Computed values

Task: estimate the HSE06 result for CsLi2NdAs2 (P-3m1) (remark: 4f levels left out).
Answer: computed bandgap energy 1.22 eV

Task: estimate the r2SCAN+rVV10 result for orthorhombic RbGa₅ (No. 31).
Answer: computed bandgap energy 0.00 eV

Q: What does r2SCAN+rVV10 give for Cr2TiO8 (C2/m)?
A: The computed bandgap energy is 1.84 eV.

Q: What does HSE06 give for trigonal K₂Zr(PO₄)₂ (No. 147)?
A: The computed bandgap energy is 6.63 eV.

Task: estimate the HSE06 result for monoclinic ScVO₄ (No. 12).
Answer: computed bandgap energy 4.40 eV
Measurements on ScVO4 (I41/amd) find an optical gap of 3.49 eV (77 K, lowest band of the luminescence excitation spectrum).

Task: estimate the HSE06 result for tetragonal Cu₂Se (No. 90).
Answer: computed bandgap energy 0.17 eV
In the lab, Cu2Se (phase not stated) shows a band gap of 1.2 eV.

Q: What does HSE06 give for hexagonal MgBeSi₂C₃ (No. 194)?
A: The computed bandgap energy is 2.37 eV.

Task: estimate the HSE06 result for monoclinic TaAsO₄ (No. 9).
Answer: computed bandgap energy 4.13 eV

Q: What does G0W0 with spin-orbit coupling give for trigonal ordered Cd₀.₂Zn₀.₈S (No. 156)?
A: The computed bandgap energy is 2.83 eV.
Measurements on Cd0.2Zn0.8S (alloy, F-43m) find a band gap of 3.25 eV (film, 190 nm, optical absorption).

Q: What does HSE06 give for CuMn15Se15Br (Cm)?
A: The computed bandgap energy is 2.43 eV.

Task: estimate the r2SCAN result for rhombohedral HgGeF₆ (No. 148).
Answer: computed bandgap energy 3.44 eV

Task: estimate the HSE06 with spin-orbit coupling result for tetragonal AgHg₂AlTe₄ (No. 121).
Answer: computed bandgap energy 0.64 eV

Q: What does HSE06 give for YIn2(BO3)3 (P-3c1)?
A: The computed bandgap energy is 5.27 eV.

Task: estimate the HSE06 result for triclinic FeSi₆P₄ (No. 1).
Answer: computed bandgap energy 1.35 eV

Q: What does HSE06 give for orthorhombic ZrTa₂O₇ (No. 52)?
A: The computed bandgap energy is 4.52 eV.

Task: estimate the HSE06 result for orthorhombic CaSnSe₂ (No. 63).
Answer: computed bandgap energy 0.62 eV